PET-OMat-S (machine-learned potential) predicts that monoclinic Pt6Ni2GeSi3 in Pm has an E_form of -0.52 eV atom⁻¹. PBEsol predicts that orthorhombic CrNa2O4 in Cmcm has a cell volume per atom of 13.7 Å³ per atom. In the lab, it shows a volume of 13.84 Å³/atom (diffraction). PBE gives a (10-11)-oriented slab of Sb (≈11 Å thick, Sb → As substitution at the outermost Sb sites) (remark: doubtful: a label or description may not fit the structure that was computed) a mean density of states in a window of roughly ±0.2 eV centred on EF of 0.319 states/eV per atom. PBE+D3(BJ) gives a sheet of VSn2PtS8 in P2 (2 layers) (remark: doubtful: the cells may differ in a second way, such as a distortion that only some of them made, so their differences needn't come from the stated change) a mean nearest-neighbour distance of 2.386 Å, a thickness between the outermost atoms of 8.443 Å and an average interlayer spacing of 5.500 Å.